DFT results

r²SCAN gives BaSc2SnO6 (space group R32, no. 155) a calculated band gap of 1.7 eV.
HSE06@PBE gives InAlO3 (space group C2/m, no. 12) a calculated band gap of 3.6 eV.
r²SCAN gives LiH2OCl (space group Cmcm) (-0.75% biaxial strain in the (100) plane) a calculated band gap of 6.2 eV.
LDA gives TiSn3S3Se5 (space group P3m1, no. 156) a calculated band gap of 0.2 eV.
GGA-PBE predicts that SnSiO4 (space group P321) has a calculated band gap of 2.3 eV.
In the lab, unstrained Ge2Sb2Te5 (hexagonal, P-3m1) shows an optical gap of 0.5 eV. PBE0@PBE predicts that trigonal Ge2Sb2Te5 (ε_[1-100] = +0.5%, uniaxial) has a calculated band gap of 1.0 eV.
GGA-PBE gives GeBiSbS4 (space group I-4m2, no. 119) (P = 4 GPa) a calculated band gap of 0.0 eV.
RPBE gives a free-standing 2D crystal of ordered Sn0.5Ge0.5Te a calculated band gap of 1.0 eV.
GGA-PBEsol gives Mg2AsH (space group P4/mmm, no. 123) a calculated band gap of 0.0 eV.
optB88-vdW gives Y4AgHg2In (space group R-3m) a calculated band gap of 0.0 eV.
GGA-PBEsol predicts that AuCuSn2 (space group P-31m, no. 162) (ε_[1-100] = -1.2%, uniaxial) has a calculated band gap of 0.0 eV.
Measurements on WSSe (P3m1) find an optical gap of 1.84 eV (film, 1 layer, photoluminescence band centre). LDA predicts that WSSe (space group P-3m1, no. 164) (ε = +1.5% along [11-20], all other strain components zero) has a calculated band gap of 0.6 eV.